First-principles data

We ran SevenNet-l3i5 (machine-learned potential) on IrCoNiSi6 [I4mm, no. 107] and found that its mean atomic volume is 14 A^3/atom.
We ran PBE on SrCa2F6 [I4/mmm] (+2% biaxial strain in the (001) plane) and found that its mean atomic volume is 15 A^3/atom.
We ran PBE on NdCo8As2 [C2/m] and found that its mean atomic volume is 13 A^3/atom.
We ran PBE on ZrSiSe [P4/nmm] and found that its mean atomic volume is 19 A^3/atom. In experiments on it, the volume is 18.30 Å³/atom (diffraction).
We ran r2SCAN on W2MoGeSi5 [Cm, no. 8] (+2% biaxial strain parallel to (001)) and found that its mean atomic volume is 14 A^3/atom.
We ran PET-MAD-S 1.6 (machine-learned potential) on GeSi3C4 [Cm, no. 8] and found that its mean atomic volume is 11 A^3/atom.
When Ge4Si [Imma] (+3% biaxial strain in the (001) plane) is calculated with PBEsol, the mean atomic volume is 23 A^3/atom.
When NbTiSe4 [Pmn21] is calculated with r2SCAN, the mean atomic volume is 22 A^3/atom.